At the r²SCAN level, the point defect Bi_W in W2B (ditungsten boride) [#140] (1-in-16 replacement) shows a length of lattice vector a of 5.625 Å, a unit-cell parameter c of 4.768 Å, a mean dopant-site bond length (CN = 15) of 2.860 Å and a volume change per atom of 2.526 %.
At the r²SCAN level, the point defect Si_Al in SrPt3Al2 [#191] (8.33% Si doping) shows a length of lattice vector a of 5.694 Å, a unit-cell parameter c of 3.885 Å, a mean dopant-site bond length (CN = 6) of 2.484 Å and a volume change per atom of -0.339 %.
According to r²SCAN, the point defect P_O (2-fold site) in KLiSO4 (lithium potassium sulfate) [#173] (1-in-24 replacement) has a length of lattice vector a of 5.186 Å, a unit-cell parameter c of 8.997 Å, a mean nearest-neighbor distance d_NN of the dopant site of 2.057 Å and a volume change per atom of 6.398 %.
At the r²SCAN level, In2Al2AsSb3 [P-4m2] shows a length of lattice vector a of 4.410 Å and a unit-cell parameter c of 12.48 Å.
At the r²SCAN level, Ca substituting for Sr in SrRuIr2Ga4 [R-3m] (1 in 4) shows a length of lattice vector a of 4.207 Å, a unit-cell parameter c of 27.34 Å, a mean dopant-site bond length (CN = 6) of 3.151 Å and a volume change per atom of -1.212 %.
According to r²SCAN, the point defect Ti_In (site 1 of 4) in In4Ga2PAs5 [#1] (1-in-12 replacement) has a length of lattice vector a of 4.166 Å, a length of lattice vector b of 8.297 Å, a unit-cell parameter c of 9.443 Å, a mean dopant-site bond length (CN = 4) of 2.520 Å and a volume change per atom of -0.695 %.
At the PBEsol level, KGdTe2 [#166] shows a length of lattice vector a of 4.462 Å and a unit-cell parameter c of 24.27 Å. In experiments on KGdTe2 (R-3m), a = 4.497 Å (single crystal, single-crystal X-ray diffraction).
According to r²SCAN, the point defect Ca_Zn in ZnTe (zinc telluride) [#181] (1-in-12 replacement) has a length of lattice vector a of 4.313 Å, a unit-cell parameter c of 9.923 Å, a mean dopant-site bond length (CN = 4) of 2.987 Å and a volume change per atom of 3.644 %.